First-principles data

HSE06@PBE gives a sheet of ZnSn3O4 a calculated E_gap of 3.45 eV.

GW (G0W0 from PBE) predicts that trigonal Mo₂S₃Se (#156) (remark: doubtful) has a calculated E_gap of 1.04 eV. When Mo2S3Se (alloy, P63/mmc) is measured, the optical gap is 1.79 eV (1 layer, photoluminescence).

HSE06+D4 predicts that wurtzite BN has a calculated E_gap of 6.58 eV. Experimentally, BN (adamantine) has a band gap of 6.5 eV (300 K).

GW (G0W0 from PBEsol) predicts that trigonal GeSi (#156) has a calculated E_gap of 0.97 eV. Experimentally, Si0.5Ge0.5 (alloy, amorphous) has an optical gap of 1.43 eV (film, hydrogenated a-Si,Ge:H, about 50 at.% Ge, magnetron sputtered, Tauc plot).

GW (G0W0 from PBE) gives 4H-SiC (P63mc) (+1.5% biaxial strain in the (0001) plane, other dimensions held) a calculated E_gap of 3.03 eV. When unstrained SiC (4H, P63mc) is measured, the band gap is 3.25 eV (298 K).

HSE06@PBE predicts that trigonal BiCa₂Cl (#156) has a calculated E_gap of 1.44 eV.

SCAN predicts that TiTaWSi6 (P2) (+1.5% uniaxial strain along [001]) has a calculated E_gap of 0.00 eV.

r2SCAN+rVV10 gives GaNbC2 (R3m) a calculated E_gap of 0.49 eV.

vdW-DF2 predicts that Sr2ZrTiO6 (Pmna) (on the lattice of Sr2HfZrO6) has a calculated E_gap of 1.73 eV.

HSE06@PBE predicts that cubic AlBiO₆Sr₂ (#225) (at 3 GPa) has a calculated E_gap of 2.14 eV.

HSE06@PBE predicts that tetragonal BaO₂Sr (#123) (at 3 GPa) has a calculated E_gap of 3.57 eV.

MS2 predicts that CuGaCl4 (Cmmm) (at 2 GPa) has a calculated E_gap of 0.44 eV.

DFT (LDA) gives HgPbTe2 (P-4m2) a calculated E_gap of 0.00 eV.

DFT-PBE gives HfTaTi2Si4 (Pmm2) (at 3 GPa) a calculated E_gap of 0.00 eV.

WC gives tetragonal AgIn₂ (#139) (at 1.5 GPa) a calculated E_gap of 0.00 eV. As measured, AgIn2 (C16, I4/mcm) at ambient pressure has a band gap of 0 eV (a metal, no gap).

DFT-PBE gives cubic MgO₃V (#221) a calculated E_gap of 0.00 eV.

DFT-PBEsol gives ceria (CeO2) (Fm-3m) (+1% biaxial strain in the (001) plane) a calculated E_gap of 1.90 eV. In experiments on unstrained CeO2 (Fm-3m), the band gap is 3.2 eV (approximate value).

TPSS gives monoclinic Ge₃Mo₂Si (#6) (at 10 GPa) a calculated E_gap of 0.00 eV.

DFT-PBE gives trigonal CrN₂Ru (#156) (on the lattice of RuWN2) a calculated E_gap of 0.00 eV.

DFT (LDA) predicts that monoclinic PtSe₂Te₂V (#6) has a calculated E_gap of 0.00 eV.

DFT-PBEsol predicts that hexagonal CdCu₂Sn (#187) (+1.2% biaxial strain in the (11-20) plane) has a calculated E_gap of 0.00 eV.

AM05 predicts that hexagonal Al₃C₆Zr₄ (#194) (-1.5% uniaxial strain along [0001]) has a calculated E_gap of 0.00 eV.

HSE06@PBE predicts that GeSi2N4 (P21/m) has a calculated E_gap of 5.22 eV.

PBE0@PBE gives hexagonal MoS₈W₃ (#187) (-1.5% biaxial strain in the (0001) plane) a calculated E_gap of 1.99 eV. As measured, Mo0.25W0.75S2 (alloy, P63/mmc) has an optical gap of 1.9 eV (1 layer, reflectance contrast at room temperature).

HSE06@PBE predicts that rhombohedral AlB₅N₆ (#146) has a calculated E_gap of 6.62 eV.

LAK gives Sn3SiO8 (Cmmm) a calculated E_gap of 1.98 eV.

DFT-PBE predicts that tetragonal Cu₆InSn (#123) (-0.5% biaxial strain in the (001) plane) has a calculated E_gap of 0.00 eV.

DFT (r2SCAN) gives monoclinic CoGeHfSi (#6) a calculated E_gap of 0.00 eV.

hybrid DFT (HSE06) predicts that monoclinic CdMg₃O₈Zn₄ (#6) (+4.5% shear strain between [001] and [010]) has a calculated E_gap of 2.80 eV.

vdW-DF gives CrMnP2S6 (C2) (+0.5% biaxial strain in the (001) plane) a calculated E_gap of 0.00 eV.

DFT-PBE gives HfZrSi2O8 (I-4m2) a calculated E_gap of 4.68 eV.

vdW-DF predicts that orthorhombic HfNbSi₄Ti₂ (#47) has a calculated E_gap of 0.00 eV.